{"compound": "calcium tin sulfide (Ca3SnS5)", "space_group": "C2/m", "method": "r²SCAN", "magnetization M [μB/atom]": 0.00}
{"compound": "sodium lanthanum titanium oxide (NaLaTi2O6)", "space_group": "R32", "method": "r²SCAN", "calculated density [g/cm³]": 5.10, "energy of cohesion [eV/atom]": 6.45}
{"compound": "LiCo3S8", "space_group": "R-3", "method": "r²SCAN", "V/N [Å³ per atom]": 14.6}
{"compound": "Ba2OS", "space_group": "R-3m", "method": "HSE06", "calculated band gap [eV]": 3.04}
{"compound": "magnesium cadmium sulfide (MgCd3S4)", "space_group": "Pmn21", "method": "r²SCAN", "magnetization M [μB/atom]": 0.00}
{"compound": "AlCa2SbO6", "space_group": "R-3", "method": "r²SCAN", "ΔH_f [eV/atom]": -2.79}
{"compound": "hafnium rhodium palladium silicide (Hf2RhPd2Si2)", "space_group": "Pbam", "method": "PBE", "magnetization M [μB/atom]": 0.05}
{"compound": "CaAl2ThO6", "space_group": "Imm2", "method": "HSE06", "V/N [Å³ per atom]": 10.4}
{"compound": "lanthanum nickel silicide (LaNi9Si4)", "space_group": "I4/mcm", "method": "PBEsol", "V/N [Å³ per atom]": 12.2, "experimental value": "volume = 12.71 Å³/atom (diffraction)"}
{"compound": "intermetallic BaZnTl", "space_group": "P63/mmc", "method": "r²SCAN", "ΔH_f [eV/atom]": -0.34}
{"compound": "intermetallic Y2Co3Al", "space_group": "P63/mmc", "method": "r²SCAN", "magnetization M [μB/atom]": 0.66}
{"compound": "B1 PbS", "method": "r²SCAN+rVV10", "V/N [Å³ per atom]": 26.2, "experimental value": "volume = 25.98 Å³/atom (200 K, diffraction)"}
{"compound": "intermetallic YCo3", "space_group": "R-3m", "method": "r²SCAN", "calculated density [g/cm³]": 7.51, "energy of cohesion [eV/atom]": 4.66, "D(E_F) [per eV per atom]": 0.88}
{"compound": "NiV(BO3)2", "space_group": "R-3", "method": "r²SCAN+U", "calculated density [g/cm³]": 4.31}
{"compound": "lithium dysprosium sulfide (LiDyS2)", "space_group": "R-3m", "method": "vdW-DF3-opt2", "remark": "4f levels left out", "calculated minimum direct band gap [eV]": 2.51}
{"compound": "W3O4Cl8", "space_group": "P1", "method": "r²SCAN+rVV10", "magnetization M [μB/atom]": 0.00}